Calculated properties

| crystal | symmetry | case | theory | remark | result | measured |
|---|---|---|---|---|---|---|
| Ta2Cr3Co | R-3m | - | HSE | doubtful | V/N 14 Å³ per atom | - |
| Cu₃Ag₃Sn₂ | Pmm2, #25 | 1:1 superlattice | r²SCAN | - | mass density 9.414 g/cc; mean nearest-neighbor separation 2.757 Å; lattice parameter a 4.507 Å; unit-cell parameter b 5.884 Å; unit cell dimension c 4.999 Å; avg. distance from Cu to its 12 NNs 2.850 Å | - |
| Mg4S2SeTe | P-4m2 | - | HSE | - | V/N 26 Å³ per atom | - |
| CaAg₂ | P6/mmm, #191 | - | HSE | doubtful: it includes the strain energy of another functional's geometry | enthalpy of formation -0.2 eV per atom | CaAg2 (Imma): formation enthalpy -72 kJ/mol (by solution calorimetry) |
| CsKTl₂Pb₂ | P4mm, #99 | - | AM05 | - | density of states within about 0.4 eV of the Fermi energy 0.403 states/eV per atom | - |
| In₂SeS | P4/nmm, #129 | 4:4 superlattice | LDA | - | calculated band gap 0.0 eV | - |
| SrCaGe₂O₆ | P4/mmm, #123 | 1:1 superlattice | rigid-ion Morse (force field) | - | polycrystalline shear modulus in the Voigt-Reuss-Hill approximation 113.5 GPa; E_Hill 287.9 GPa; Hill-averaged Poisson ratio 0.268; polycrystalline P-wave velocity 7.975 km/s; polycrystalline shear wave velocity 4.487 km/s; Debye temperature derived from elastic moduli 671.0 K | - |
| BeAlGaTe₄ | I-4, #82 | 1:1 superlattice | PET-OMat-S+D3(BJ) (machine-learned potential) | - | polycrystalline shear modulus in the Voigt-Reuss-Hill approximation 26.33 GPa; E_Hill 64.55 GPa; elastic stiffness constant C11 63.35 GPa; elastic stiffness constant C12 30.56 GPa; elastic stiffness constant C13 27.19 GPa; elastic stiffness constant C33 57.46 GPa | - |
| PdTeSe | P3m1 | 3 + 3 superlattice | r2SCAN+D3(BJ)+SOC | - | V/N 22 Å³ per atom | - |
| MoN₂ | P-6m2, #187 | - | r²SCAN | - | V/N 9 Å³ per atom | - |
| TiCoPtAl | Pmma, #51 | - | WC | doubtful: it includes the strain energy of another functional's geometry | enthalpy of formation -0.7 eV per atom | - |
| ZrTiSe₂H₂Br₂ | R3m, #160 | 2:2 superlattice | rev-vdW-DF2 | - | electron band mass 1.92 mₑ | - |